Simulation summary

Q: What does HSE06@PBE give for lithium tantalum niobium oxide (Li2TaNbO6) (#148) (under biaxial strain of +2.4% in the (0001) plane)?
A: The calculated smallest direct gap is 4.782 eV.

Q: What does DFT-PBEsol give for Mo2CrN3 (Cmc21) (+2.4% biaxial strain in the (001) plane, other dimensions held)?
A: The density of states within about 0.4 eV of the Fermi level is 0.664 states/eV per atom, the energy relative to the unstrained cell is 24.96 meV/atom and the mean in-plane stress, positive in tension is 16.95 GPa.

Q: What does DFT (r2SCAN) give for AgAlS2 (P3m1) (-1% uniaxial strain along [1-100])?
A: The volume is 18.3 Å³ per atom.
In experiments on unstrained AgAlS2 (P3m1), the volume is 18.14 Å³/atom (diffraction).

Q: What does DFT-PBE give for MoCo2Ge (Fm-3m) (remark: doubtful)?
A: The volume is 12.9 Å³ per atom.